Calculated properties

[optB88-vdW] orthorhombic BaCrO4 (Pnma, orthorhombic): computed least direct gap = 2.85 eV; vs observed: optical gap = 2.63 eV (at an unstated temperature)
[r²SCAN+D4] uvarovite (Ca3Cr2Si3O12): computed least direct gap = 3.39 eV
[AM05] orthorhombic LuFeO3 (Pnma, orthorhombic): computed least direct gap = 0.37 eV; vs observed: optical gap = 2.06 eV (taking the gap as direct, at an unstated temperature, from a Tauc plot of absorbance, on a powder)
[r²SCANh] 1T-ZrSe2 (P-3m1), on the r2SCAN+rVV10 structure: computed least direct gap = 1.87 eV; vs observed: smallest direct gap = 1.61 eV
[r²SCAN] kotoite (Mg3(BO3)2): computed least direct gap = 6.52 eV
[SCAN] rhodochrosite (MnCO3): computed least direct gap = 3.45 eV
[AM05] rutile SnO2: computed least direct gap = 0.97 eV; vs observed: band gap = 3.6 eV (300 K, optical)
[revPBE+D3] triclinic Tl4Ta2S11 (P-1, triclinic) (remark: D3 may have made this false; it relaxed far from the starting structure): computed least direct gap = 1.52 eV
[QSGW] spinel CdIn2O4 (Fd-3m, cubic), based on the r2SCAN crystal structure: computed least direct gap = 4.20 eV
[PBE0] CeOs4P12 (Im-3): computed least direct gap = 0.85 eV; vs observed: optical gap = 0.3 eV (filled skutterudite, optical)
[HSE06 with spin-orbit coupling] Cs2ZnGe3S8 (P21/c), on the r2SCAN+rVV10 structure (remark: it relaxed far from the starting structure): computed least direct gap = 3.27 eV
[evGW0] monoclinic K3Ta2AsS11 (Cc, monoclinic), based on the r2SCAN crystal structure: computed least direct gap = 3.62 eV; vs observed: optical gap = 2.21 eV (powder, electronic absorption spectroscopy)
[G0W0@HSE06] Fe2B2O5 (P-1), on the r2SCAN+U structure: computed least direct gap = 5.01 eV; vs observed: band gap = 3.6 eV (absorption edge from diffuse reflectance)
[MS2] monoclinic YCl3 (C2/m, monoclinic): computed least direct gap = 5.46 eV
[CAM-B3LYP] wurtzite-stannite Li2CdGeS4, based on the r2SCAN crystal structure: computed least direct gap = 6.20 eV; vs observed: band gap = 3.15 eV
[OFR2] CdSb-type ZnAs: computed least direct gap = 0.86 eV